CuHgSeBr (Pmma) by r2SCAN → lattice constant a 10.03 Å, lattice constant b 4.283 Å, lattice constant c 9.748 Å; vs expt.: a = 10.201, b = 4.312, c = 9.256 Å (diffraction, on the paper's own axes)
Rb₃MnH₅ (I4/mcm) by HSE06 (remark: not the ground state) → lattice constant a 7.962 Å, lattice constant c 12.15 Å
TiVPt₃Si₅ (P3m1) by r2SCAN → lattice constant a 3.871 Å, lattice constant c 12.59 Å
La₆Te₃SeS₂ (C2/m) by r2SCAN → lattice constant a 7.562 Å, lattice constant b 13.11 Å, lattice constant c 7.732 Å, density 6.232 g/cm³, mean distance to the nearest neighbour 3.021 Å, β of the conventional cell 109.0 °
Ge₂Si (Cm), Ga(Si) (site 2 of 4), 4.17% Ga-doped by r2SCAN → lattice constant a 20.46 Å, lattice constant b 3.936 Å, lattice constant c 6.504 Å, mean distance from the doped site to its 4 nearest neighbours 2.412 Å, change in volume per atom 0.166 %
K₄GaBr₅ (I4) by HSE06 → lattice constant a 10.45 Å, lattice constant c 6.642 Å
ScCo₄Al₈ (Immm), Cd(Al) (next to 5 Al, 4 Co and 1 Sc), on 1 of 16 sublattice sites by r2SCAN → lattice constant a 5.051 Å, lattice constant b 8.388 Å, lattice constant c 8.458 Å, mean distance from the doped site to its 10 nearest neighbours 2.728 Å, change in volume per atom 1.546 %
Fe4CoNi3B4 (Amm2) by r2SCAN → lattice constant a 7.033 Å, lattice constant b 4.172 Å, lattice constant c 7.243 Å
Ca₂RuIrSn₄ (Amm2), Ag(Ir), on 1 of 4 sublattice sites by r2SCAN → lattice constant a 7.578 Å, lattice constant b 4.347 Å, lattice constant c 10.95 Å, mean distance from the doped site to its 9 nearest neighbours 2.980 Å, change in volume per atom 1.040 %
B2 FeAl, Pt(Al), on 1 of 16 sublattice sites by PBEsol → lattice constant a 2.851 Å, mean distance from the doped site to its 8 nearest neighbours 2.500 Å, change in volume per atom 0.662 %
LaCr₂P₂ (I4/mmm) by PBEsol → lattice constant a 3.751 Å, lattice constant c 11.63 Å, density 6.186 g/cm³, mean distance to the nearest neighbour 2.448 Å, shortest distance between two atoms 2.285 Å
Cu2CdSiS4 (Pmn21), Bi substituting for Cu, 25% Bi by HSE06 → lattice constant a 7.626 Å, lattice constant b 7.059 Å, lattice constant c 6.252 Å, mean distance from the doped site to its 4 nearest neighbours 2.794 Å, change in volume per atom 7.183 %
Ca₃Pt₂Ge₃ (P2₁/m) by r2SCAN → lattice constant a 4.365 Å, lattice constant b 14.53 Å, lattice constant c 5.738 Å
BaCu₂GeS₄ (P3₁21), I(S) (site 1 of 2), on 1 of 36 sublattice sites by r2SCAN → lattice constant a 6.265 Å, lattice constant c 15.55 Å, mean distance from the doped site to its 3 nearest neighbours 2.742 Å, change in volume per atom 1.748 %
Mg4Y5Ag (P4/mmm) by r2SCAN → lattice constant a 3.771 Å, lattice constant c 18.87 Å
VSnS₃Se (Ima2) by r2SCAN → lattice constant a 7.668 Å, lattice constant b 10.37 Å, lattice constant c 6.728 Å
Pt₃S₂Se₂Te₂ (P3m1), As(S) (site 2 of 2), on 1 of 8 sublattice sites by r2SCAN+D3(BJ) → lattice constant a 3.801 Å, lattice constant c 15.14 Å, mean distance from the doped site to its 3 nearest neighbours 2.538 Å, change in volume per atom -0.728 %
CoNi3Al4 (Cmmm), Zn substituting for Al, 6.25% Zn by PBEsol → lattice constant a 5.685 Å, lattice constant b 11.51 Å, lattice constant c 2.838 Å, mean distance from the doped site to its 8 nearest neighbours 2.491 Å, change in volume per atom -0.144 %
Pb₂CdSeTe₂ (P3m1), Sb(Te) (next to 6 Pb), on 1 of 8 sublattice sites by r2SCAN → lattice constant a 4.411 Å, lattice constant c 10.81 Å, mean distance from the doped site to its 6 nearest neighbours 3.137 Å, change in volume per atom -0.852 %
tetragonal Pt₃Al (P4/mbm), Bi(Pt) (site 3 of 3), on 1 of 24 sublattice sites by r2SCAN → lattice constant a 5.510 Å, lattice constant c 7.949 Å, change in volume per atom 2.282 %
Ag4HgGe2S7 (Cc), Ca substituting for Ag (site 4 of 4), 1 in 8 by r2SCAN → lattice constant a 17.70 Å, lattice constant b 6.972 Å, lattice constant c 10.54 Å, mean distance from the doped site to its 4 nearest neighbours 2.790 Å, change in volume per atom 2.095 %
LaY3Ga4 (P4/mmm), Al substituting for Ga, 1 in 16 by r2SCAN → lattice constant a 5.130 Å, lattice constant c 7.231 Å, mean distance from the doped site to its 14 nearest neighbours 3.351 Å, change in volume per atom 0.239 %
CaTaGe (P4/nmm) by r2SCAN → lattice constant a 4.057 Å, lattice constant c 7.999 Å, density 7.408 g/cm³, mean distance to the nearest neighbour 2.838 Å, shortest distance between two atoms 2.757 Å
D03 Fe₃Ga by PBEsol → lattice constant a 5.665 Å; vs expt.: a = 5.812 Å